{"compound": "MgPd2", "space_group": "Pnma", "method": "r2SCAN", "K0 [GPa]": 128}
{"compound": "tetragonal Al3La4O10", "space_group": "#139", "method": "r2SCAN", "K0 [GPa]": 195}
{"compound": "SrLaAl3O7", "space_group": "Cmm2", "method": "r2SCAN", "K0 [GPa]": 119}
{"compound": "cubic WNb3", "space_group": "#225", "method": "r2SCAN", "K0 [GPa]": 208}
{"compound": "monoclinic WCoSmNaO6", "space_group": "#4", "method": "r²SCAN+U", "K0 [GPa]": 143}
{"compound": "wurtzite-stannite SnHgAg2S4", "method": "r²SCAN+rVV10", "K0 [GPa]": 59}
{"compound": "monoclinic Hf3Sc2Ge4", "space_group": "#14", "method": "r²SCAN+rVV10", "K0 [GPa]": 121}
{"compound": "orthorhombic SnK2Te3", "space_group": "#64", "method": "r²SCAN+rVV10", "K0 [GPa]": 19}
{"compound": "alpha-PbO2-type tin dioxide", "space_group": "#60", "method": "r2SCAN", "K0 [GPa]": 200, "observed": "bulk modulus 208 GPa (powder, X-ray diffraction in a diamond anvil cell)"}
{"compound": "monoclinic Sn5Se7", "space_group": "#12", "method": "r²SCAN+rVV10", "K0 [GPa]": 36}
{"compound": "hexagonal ordered InSe0.75S0.25", "space_group": "#186", "method": "r²SCAN+rVV10", "K0 [GPa]": 29}
{"compound": "hexagonal Mo3NaTe3", "space_group": "#176", "method": "r²SCAN+rVV10", "K0 [GPa]": 41}
{"compound": "monoclinic PtNa2H2F8", "space_group": "#12", "method": "r2SCAN", "K0 [GPa]": 34}
{"compound": "tetragonal In2BeSe4", "space_group": "#121", "method": "r2SCAN", "K0 [GPa]": 41}
{"compound": "orthorhombic W2TaB4", "space_group": "#71", "method": "r2SCAN", "K0 [GPa]": 345}
{"compound": "hexagonal Ga2Rh3La", "space_group": "#191", "method": "r2SCAN", "K0 [GPa]": 152}
{"compound": "monoclinic Sc5SeS5", "space_group": "#12", "method": "r2SCAN", "K0 [GPa]": 86}
{"compound": "monoclinic In5TlSe7", "space_group": "#11", "method": "r²SCAN+rVV10", "K0 [GPa]": 42}
{"compound": "antiperovskite Ca3BiN", "space_group": "Pm-3m", "method": "r²SCAN+rVV10", "K0 [GPa]": 61}
{"compound": "tetragonal Nb4AcO6", "space_group": "#123", "method": "r2SCAN", "K0 [GPa]": 218}
{"compound": "Cu16In7SbO32", "space_group": "C2", "method": "r2SCAN", "K0 [GPa]": 160}
{"compound": "LiPdBi", "space_group": "F-43m", "method": "r2SCAN", "K0 [GPa]": 67}
{"compound": "orthorhombic CoTaB", "space_group": "#59", "method": "r2SCAN", "K0 [GPa]": 284}
{"compound": "L21 SnTiNi2", "method": "r²SCAN+rVV10", "K0 [GPa]": 178}